Simulation summary

* GaNbC2 (P63mc), +1.5% biaxial strain in the (11-20) plane: PBEsol (remark: doubtful: the gap is so narrow that the bands may be inverted) electron band mass 0.34 m_0
* SnSSe, sheet: r2SCAN electron band mass 0.34 m_0
* Ge₂Sc₂Te₅ (P-3m1, #164), +3% [1-100] uniaxial strain, lateral dimensions fixed: optB86b-vdW (remark: doubtful) electron band mass 0.43 m_0
* Sr₂ZrSnO₆ (I4/m, #87), +2.25% biaxial (001) strain at constant perpendicular cell length: r2SCAN electron band mass 0.50 m_0
* Tl₃NbSe₄ (I-43m, #217): PBE electron band mass 1.21 m_0
* ordered Mg₀.₂₅Zn₀.₇₅F₂ (Immm, #71): PBE electron band mass 0.47 m_0
* Si₂CN₄ (Aea2, #41), (001) biaxial strain, ε = +1.2%: PBE electron band mass 1.09 m_0
* ordered W₀.₅Mo₀.₅S₂ (C2/m, #12): PBE+D3(BJ) (remark: doubtful) electron band mass 0.57 m_0
* bismuth trisulfide (Bi₂S₃) (Pnma, #62), +2% [010] uniaxial strain, lateral dimensions fixed: LDA electron band mass 0.39 m_0; vs expt.: Bi2S3 (Pnma): electron mass 0.76 m_e (polycrystal, 3.4e+19 carriers per cm³, 295 K)
* ordered Ge₁.₅Si₁.₅N₄ (P-6, #174), (0001) biaxial strain, ε = +1.5%: PBE electron band mass 0.35 m_0
* ordered PbZr₀.₅Ti₀.₅O₃ (Pmm2, #25): WC (remark: doubtful) electron band mass 0.97 m_0
* LaLuTa₂O₈ (C2, #5), (100) biaxial strain, ε = -3.6%: r2SCAN+rVV10 electron band mass 1.36 m_0
* ScInN2 (Cm): PBEsol (remark: doubtful) electron band mass 0.33 m_0
* high quartz (silicon dioxide), under uniaxial strain of -4.5% in the [1-100] direction: PBEsol electron band mass 0.52 m_0; vs expt.: SiO2 (amorphous): electron mass 0.5 m_e (film, tunnelling effective mass, thermally grown thin oxide, Fowler-Nordheim tunnelling)
* ordered In₀.₅Ga₀.₅Se (P3m1, #156), +1.5% biaxial (0001) strain at constant perpendicular cell length: r2SCAN+D3(BJ) electron band mass 0.12 m_0
* TaSbO₅ (I4mm, #107): PW91 electron band mass 0.94 m_0